First-principles data

We ran r²SCAN0 on K2CdGe (space group Cmcm) and found that its calculated lowest direct bandgap is 1.478 eV.

We ran HSE06@PBE on KCdCO3H (space group P-6m2) and found that its calculated lowest direct bandgap is 3.053 eV.

We ran hybrid DFT (HSE06) on PbGe3Te4 (space group Pm) (remark: doubtful: the cells may differ in a second way, such as a distortion that only some of them made, so their differences needn't come from the stated change) and found that its calculated lowest direct bandgap is 1.095 eV and its median ħω of optical transitions is 2.519 eV.

When Cs2PdHgBr6 (space group I4/mmm) is calculated with evGW0@PBEsol, the calculated lowest direct bandgap is 2.566 eV.

When C6H6IN (space group P2_1/m) is calculated with HSE06+D3(BJ), the calculated lowest direct bandgap is 4.673 eV.

When ScNaSnS4 (space group Imma) (at the lattice parameters of ScAgSnS4) is calculated with HISS, the calculated lowest direct bandgap is 2.121 eV.

When BAl6P2As5 (space group Imm2) (biaxial ε∥ = -0.5%, (001) plane) is calculated with TASK, the calculated lowest direct bandgap is 1.313 eV.

When ytterbium(II) iodide (space group Pnnm) is calculated with hybrid DFT (HSE06) (remark: doubtful: two programs disagree under PBEsol; 4f levels left out), the calculated lowest direct bandgap is 4.653 eV.

We ran DFT (PBEsol) on Sr3SnS4 (space group Pm-3m) and found that its calculated lowest direct bandgap is 0.462 eV.

When CdZrSi2O7 (space group C2) is calculated with BEEF-vdW, the calculated lowest direct bandgap is 4.028 eV.

When cubic double perovskite Ba2BiTaO6 (external pressure of 10 GPa) is calculated with MVS, the calculated lowest direct bandgap is 2.580 eV. Experiment gives Ba2BiTaO6 (R-3) a band gap of 3.2 eV (film, 40 nm, optical absorption).

We ran DFT (PBEsol) on ordered GeS0.2Se0.6Te0.2 (space group I4mm) (remark: doubtful: the gap is so narrow that the bands may be crossed or inverted) and found that its calculated lowest direct bandgap is 0.304 eV.

When Zr5SnN8 (space group F-43m) is calculated with DFT (r2SCAN), the calculated lowest direct bandgap is 1.418 eV.

When ordered CsZnAs0.5P0.5 (space group P-6m2) is calculated with hybrid DFT (HSE06), the calculated lowest direct bandgap is 1.139 eV and the median ħω of optical transitions is 4.355 eV.

We ran DD-RSH-CAM on Cs2HfClBr5 (space group I4mm) and found that its calculated lowest direct bandgap is 5.875 eV.

We ran hybrid DFT (HSE06) on 21R-SiC (space group R3m) (+4.5% shear strain between [1-100] and [0001]) and found that its calculated lowest direct bandgap is 3.833 eV. In experiments on unstrained SiC (3C, F-43m), the smallest direct gap is 6.0 eV (298 K).

When Pb2TiO4 (space group I4/mmm) (external pressure of 9 GPa) is calculated with hybrid DFT (HSE06), the calculated lowest direct bandgap is 2.623 eV.

We ran HSE06+D3(BJ) on C7H11NO5 (space group P-1) ([010] axis strained uniaxially by -1%) and found that its calculated lowest direct bandgap is 3.966 eV and its stress along the uniaxial loading direction (positive for tension) is -0.141 GPa.

We ran PBE0 on wurtzite indium arsenide (space group P6_3mc) ([0001] axis strained uniaxially by +1%) and found that its calculated lowest direct bandgap is 1.030 eV, its energy difference ΔE with respect to the unstrained lattice is 0.334 meV per atom and its stress along the uniaxial loading direction (positive for tension) is 1.054 GPa. In experiments on InAs (wurtzite, P63mc), the band gap is 0.44 eV (nanostructure, 300 K, polarized photocurrent spectroscopy).

When SrGaTaS5 (space group C2/c) is calculated with vdW-DF-cx (remark: doubtful: the gap is so narrow that the bands may be crossed or inverted), the calculated lowest direct bandgap is 0.116 eV.

When Ag6GeSO8 (space group I4_1/amd) (biaxial ε∥ = -1%, (001) plane) is calculated with hybrid DFT (HSE06), the calculated lowest direct bandgap is 0.822 eV.

When C2H3P (space group Cmc21) is calculated with r²SCAN+D3(BJ), the calculated lowest direct bandgap is 3.626 eV.

We ran DFT (PBEsol) on double perovskite strontium aluminum tantalate ([110] axis strained uniaxially by -2%) and found that its calculated lowest direct bandgap is 3.487 eV.

When ordered Sc0.5Ga0.25Al0.25N (space group P4mm) is calculated with hybrid DFT (HSE06), the calculated lowest direct bandgap is 1.386 eV.

We ran DFT (r2SCAN) on In3Ga3P5As (space group P3m1) and found that its calculated lowest direct bandgap is 1.025 eV.

When CdInGaGeN4 (space group I-4) ([100] axis strained uniaxially by -2%) is calculated with DFT-LDA, the calculated lowest direct bandgap is 0.719 eV.

When C6H4F4Br2N2 (space group P-1) (on the lattice of C6H4F4I2N2) is calculated with DD-r²SCANH, the calculated lowest direct bandgap is 7.517 eV.

We ran GLLB-SC on NiAs-type MgTe (space group P63/mmc) and found that its calculated lowest direct bandgap is 3.502 eV. Experiment gives MgTe (F-43m) a band gap of 3.5 eV (quoted in the Experimental column of Table 1).

When InGaS3 (space group P6_1) ([0001] axis strained uniaxially by -4.5%) is calculated with WC, the calculated lowest direct bandgap is 2.123 eV. Experimentally, unstrained InGaS3 (P61) has a band gap of 2.73 eV (imaging spectroscopic ellipsometry).

When C5H5NTe3 (space group P-1) (external pressure of 3 GPa) is calculated with DFT-LDA (remark: doubtful: the gap is so narrow that the bands may be crossed or inverted), the calculated lowest direct bandgap is 0.128 eV.

We ran evGW0@r²SCAN on SNF (space group P-42_1c) (external pressure of 3 GPa) and found that its calculated lowest direct bandgap is 6.316 eV and its median ħω of optical transitions is 11.98 eV.

We ran DD-PBE0 on C8H8Br4 (space group P21/c) and found that its calculated lowest direct bandgap is 5.779 eV.